Computed values

| formula | symmetry | system | theory | result | measured |
|---|---|---|---|---|---|
| Mo | - | - | DFT (PBEsol) | ρ 10.38 g/cm³; mean distance to the closest neighbouring atom 2.712 Å; lattice parameter a 3.132 Å; mean bond length between the Mo site and its 8 nearest neighbours 2.712 Å | density = 10.2 g/cm³ (cubic), a = 3.14 Å |
| rhombohedral AlGaP2 | R3m, No. 160 | - | DFT (PBE) | ρ 3.154 g/cm³; mean distance to the closest neighbouring atom 2.383 Å | - |
| cubic Ag2CoAl | Fm-3m, No. 225 | - | DFT (PBE) | ρ 8.235 g/cm³; mean distance to the closest neighbouring atom 2.703 Å; lattice parameter a 6.243 Å; mean bond length between the Al site and its 8 nearest neighbours 2.703 Å | - |
| cubic Ga4Sb3As | P-43m, No. 215 | +2% uniaxial strain parallel to [001] | DFT (PBEsol) | ρ 5.460 g/cm³; mean distance to the closest neighbouring atom 2.566 Å; shortest center-to-vertex distance in the Sb coordination polyhedron 2.638 Å; longest Sb bond length in the first coordination shell 2.641 Å; average lateral strain -0.620 % | - |
| tetragonal Cs2NiO2 | I4/mmm, No. 139 | - | DFT (PBEsol) | ρ 4.665 g/cm³; mean distance to the closest neighbouring atom 2.219 Å; lattice parameter a 4.353 Å; length of lattice vector c 13.39 Å; mean bond length between the Cs site and its 5 nearest neighbours 3.080 Å | a = 4.407, c = 13.561 Å (298 K, powder X-ray diffraction) |
| tetragonal SnWS5 | I4mm, No. 107 | - | DFT (PBE) | ρ 3.239 g/cm³; mean distance to the closest neighbouring atom 2.333 Å; lattice parameter a 6.024 Å; length of lattice vector c 13.08 Å; mean bond length between the S site and its 2 nearest neighbours 2.600 Å | - |
| cubic Fe13Si3 | Pm-3m, No. 221 | - | DFT (PBEsol) | ρ 7.896 g/cm³; mean distance to the closest neighbouring atom 2.399 Å; lattice parameter a 5.544 Å; mean bond length between the Si site and its 8 nearest neighbours 2.399 Å | - |
| monoclinic SnHf6Ge7 | C2/m, No. 12 | - | DFT (PBEsol) | ρ 10.85 g/cm³; mean distance to the closest neighbouring atom 2.735 Å; lattice parameter a 13.38 Å; b lattice parameter 5.018 Å; length of lattice vector c 9.830 Å; lattice angle β of the conventional cell 128.1 deg | - |